First-principles data

HSE06+D3(BJ) run on CH₃Cl₃Sn (Pnma), under +3.6% shear between [001] and [010] finished: electron effective mass = 0.70 mₑ
SevenNet-l3i5 (machine-learned potential) run on Ga₄P₂AsSb (P3m1), biaxially strained by -1.5% in the (0001) plane finished: mean atomic volume = 23.0 Å3/atom
G0W0+BSE run on hexagonal soda ash, biaxially strained by -0.5% in the (0001) plane finished: binding energy of the lowest Q = 0 exciton = 1.899 eV, 589 nm refractive index with excitonic contributions included = 1.562 [observed: unstrained Na2CO3 (phase not stated): refractive index 1.535 (single value)]
mBJ run on Cu3NbO4 (I-42m) (remark: doubtful) finished: hole effective mass (harmonic mean over directions) = 3.334 mₑ
HSE06 run on Fe₃Pt₂Ni (P3m1) finished: computed band gap Eg = 0.00 eV
PET-OMat-S (machine-learned potential) run on Pu₂Rh₂In (P4/mbm) finished: formation energy per atom = -0.56 eV/atom
PET-OMat-S (machine-learned potential) run on Ti₃Re₈Al (P3m1), biaxially strained by -1.5% in the (0001) plane finished: energy difference ΔE with respect to the unstrained lattice = 8.146 meV per atom, mean in-plane stress (negative in compression) = -5.385 GPa
r²SCAN+rVV10+SOC run on Nb₃Ru₅Ni₄ (Pmmm), biaxially strained by -1% in the (100) plane finished: mean atomic volume = 13.2 Å3/atom
HSE06 run on Ba₂MnMoO₆ (Fm3̄m) finished: highest spin moment of any atom = 4.446 μ_B [observed: ordered moment 4.04 μB (cubic rock-salt-ordered double perovskite, powder, for Mn, neutron diffraction)]
GLLB-SC run on GaAlSe3 (Cmc21), +2% uniaxial strain along [001] (remark: doubtful) finished: hole effective mass (harmonic mean over directions) = 0.815 mₑ
LDA run on carbon dioxide (Pbcn) finished: mean atomic volume = 12.3 Å3/atom [observed: CO2 (Pa-3): volume 14.82 Å³/atom (150 K, diffraction)]
HSE06 run on Ba₂Cu₂BiSb (P4̄m2) finished: computed band gap Eg = 0.35 eV
SevenNet-l3i5 (machine-learned potential) run on KGaSiS₄ (I4̄) finished: Voigt–Reuss–Hill shear modulus = 11.71 GPa, Hill-averaged Young's modulus = 29.91 GPa, elastic constant C11 = 46.57 GPa, elastic constant C12 = 13.42 GPa, elastic constant C13 = 14.79 GPa, elastic constant C33 = 27.83 GPa
r²SCAN50 run on Ba2SnSe2S2 (P21/m) finished: computed band gap Eg = 5.29 eV
PET-MAD-S 1.6 (machine-learned potential) run on AgGe₂P₃ (Cc) finished: formation energy per atom = 0.00 eV/atom
r2SCAN run on MnP-type palladium monosilicide (Pnma), ε_[010] = +1.5%, uniaxial finished: a-axis length = 5.556 angstrom, lattice constant b = 3.517 angstrom, c-axis length = 6.084 angstrom, crystal density = 7.515 g/cm^3, mean nearest-neighbour (NN) spacing = 2.434 angstrom, minimum first-shell distance around Pd = 2.434 angstrom [observed: PdSi (Pnma): a = 5.617, b = 3.391, c = 6.153 Å (diffraction, on the paper's own axes); unstrained PdSi (Pnma): density 7.69 g/cm³]
HSE06 run on Ba4Mg3Cu (P4/mmm) finished: computed band gap Eg = 0.00 eV
r²SCAN+D3(BJ) run on W₃ZrS₇Te (P3m1) finished: mean atomic volume = 19.8 Å3/atom
rVV10 run on O1-nickel dioxide (P3̄m1), +1.6% [11̄00] uniaxial strain, lateral dimensions fixed (remark: doubtful: it relaxed to a cell whose proportions differ from the given one's by over 8%) finished: computed band gap Eg = 0.65 eV
r2SCAN run on Ti6Ge2Pt (P-62m), on the lattice of Ti6Ge2Si finished: mean nearest-neighbour (NN) spacing = 2.599 angstrom, mean bond length between the Pt site and its 9 nearest neighbours = 2.628 angstrom
SevenNet-0 (machine-learned potential) run on CdHgO2 (I-42d) finished: formation energy per atom = -0.62 eV/atom
BEEF-vdW run on Cs2LaRuO6 (Fm-3m) finished: formation energy per atom = -1.75 eV/atom
r2SCAN run on Pb₂CdSTe₂ (I4/mmm) finished: computed lowest direct band-gap energy E_dir = 1.231 eV
AM05 run on AgCu3Au3 (I4mm) (remark: doubtful: it includes the strain energy of another functional's geometry) finished: formation energy per atom = -0.01 eV/atom
PBEsol run on Co₈Ru (I4/mmm) finished: formation energy per atom = 0.10 eV/atom
SOGGA run on Ag₂InCl₅ (Cmcm) (remark: doubtful: it includes the strain energy of another functional's geometry) finished: formation energy per atom = -0.73 eV/atom
GLLB-SC run on calcium tin oxide (R3̄), biaxially strained by -4.5% in the (0001) plane finished: hole effective mass (harmonic mean over directions) = 3.180 mₑ
PET-MAD-S 1.6+D3(BJ) (machine-learned potential) run on CH₆N₄O₄ (P2₁/c), under 8 GPa pressure finished: mean atomic volume = 7.0 Å3/atom [observed: CH6N4O4 (P21/c) at ambient pressure: volume 9.09 Å³/atom (296 K, diffraction)]
HSE06 run on MnAu₃Cu (C2/c) (remark: doubtful: it includes the strain energy of another functional's geometry) finished: formation energy per atom = -0.19 eV/atom
LDA run on Ba₃SrMn₂O₆ (C2), constrained to the Ba₃SrCu₂O₆ lattice finished: magnetic moment = 0.59 μB/atom
SCAN run on PbZn₅S₆ (P3m1) (remark: doubtful: it includes the strain energy of another functional's geometry) finished: formation energy per atom = -0.83 eV/atom
EAM (force field) run on Ti₃Cu₄ (I4/mmm), biaxially strained by +1.2% in the (001) plane finished: energy difference ΔE with respect to the unstrained lattice = 0.852 meV per atom, mean in-plane stress (negative in compression) = 0.856 GPa